Simulation summary

Q: What does GLLB-SC give for trigonal Pt3Ti3Ge2Si in P3m1 (ε_biax = +0.5% in the (0001) plane)?
A: The calculated band gap is 1.4 eV.

Q: What does RPBE give for cubic SnAgLi2 in Fm-3m?
A: The elastic constant C44 is 39.06 GPa and the Poisson's ratio (Hill average) is 0.287.

Q: What does PBE give for Fe3RhCo2 in Pmma (-0.8% uniaxial strain along [001])?
A: The density of states within about 0.4 eV of the Fermi level is 0.822 states/eV per atom, the spin polarisation near the Fermi level is -57.72 %, the largest spin moment on one atom is 2.964 μB, the energy relative to the unstrained cell is 0.318 meV/atom and the uniaxial stress, positive in tension is -0.917 GPa.

Task: estimate the PBE result for CaMnO3 in I4/mcm.
Answer: magnetic moment 0.0 μB/atom

Task: estimate the PET-OMAD-S (machine-learned potential) result for orthorhombic HfWS4 in Cmmm.
Answer: shear modulus (Hill average) 33.75 GPa and Young's modulus (Hill average) 91.99 GPa

Task: estimate the MACE-MPA-0 (machine-learned potential) result for hexagonal MoNbN2 in P-6m2 (external pressure of 10 GPa).
Answer: volume 10 Å³/atom

Task: estimate the PBE result for tetragonal ZnCs3Cl5 in I4/mcm (uniaxial [100] strain of +1.5%).
Answer: electron effective mass 0.42 m_e

Task: estimate the MACE-MPA-0 (machine-learned potential) result for orthorhombic Ti4HfZr3Si8 in Pmm2.
Answer: lowest optical phonon at the zone centre (negative if imaginary) -49.04 cm⁻¹

Q: What does MACE-MPA-0 (machine-learned potential) give for orthorhombic Zr2CaBaO6 in Amm2?
A: The volume is 15 Å³/atom.

Q: What does WC give for L10 NiZn in P4/mmm (+1% uniaxial strain along [110])?
A: The density of states within about 0.2 eV of the Fermi level is 0.299 states/eV per atom, the energy relative to the unstrained cell is 0.425 meV/atom and the uniaxial stress, positive in tension is 1.161 GPa.

Q: What does WC give for CuPt-ordered Ga2PAs in R3m (ε_biax = +2% in the (0001) plane)?
A: The volume is 22 Å³/atom.

Q: What does PBEsol give for rhombohedral Al8P3As5 in R3m?
A: The calculated band gap is 1.2 eV.

Task: estimate the PBEsol result for SrCuHfO4 in I4mm.
Answer: volume 12 Å³/atom

Q: What does PBE give for SiGe in P21/m (+1% biaxial strain in the (001) plane)?
A: The volume is 22 Å³/atom.

Task: estimate the SevenNet-l3i5 (machine-learned potential) result for hexagonal PdMn in P-6m2 (remark: not the ground state).
Answer: formation energy 0.0 eV/atom

Q: What does PBE+D3 give for tetragonal Al5In2Sb7 in I-4m2?
A: The hole mass (harmonic mean over directions) is 0.137 m_e.

Q: What does PBE give for tetragonal MnZrSr2O6 in P4/mmm (remark: not the ground state)?
A: The volume is 13 Å³/atom.

Q: What does PBE give for vacancy-ordered double perovskite Cs2SnBr6 in Fm-3m?
A: The Poisson's ratio (Hill average) is 0.277, the longitudinal speed of sound in a polycrystal is 1.806 km/s, the transverse speed of sound in a polycrystal is 1.003 km/s and the elastic Debye temperature is 97.71 K.

Q: What does r2SCAN give for monoclinic Ni2PtZrSi4 in Pm?
A: The density of states within about 0.2 eV of the Fermi level is 0.372 states/eV per atom.

When unstrained SiC (3C (zinc blende), F-43m) is measured, the highest zone-centre phonon is 797.5 cm⁻¹ (292 K, FTIR reflectance).
Q: What does non-SCC DFTB (tight binding) give for 3C-silicon carbide in F-43m (ε_biax = -1% in the (001) plane) (remark: without LO-TO splitting)?
A: The highest zone-center phonon is 804 cm-1.

Q: What does CHGNet 0.3.0 (machine-learned potential) give for ScZr2C3 in I4/mmm (+3% biaxial strain in the (110) plane)?
A: The volume is 13 Å³/atom.

Q: What does PBE give for AuAgHg2 in Fm-3m?
A: The density is 14.38 g/cm³, the mean distance to the nearest neighbour is 2.981 Å, the lattice constant a is 6.884 Å and the mean distance from the Hg site to its 8 nearest neighbours is 2.981 Å.

Task: estimate the BLYP+D3(BJ) result for hexagonal Ga2SeS in P6_3mc (ε_biax = -0.5% in the (0001) plane).
Answer: electron effective mass 0.13 m_e

Task: estimate the r2SCAN result for rhombohedral AlInZn3O6 in R3m (+2% uniaxial deformation along [0001], cell otherwise fixed) (remark: without LO-TO splitting).
Answer: highest zone-center phonon 666 cm-1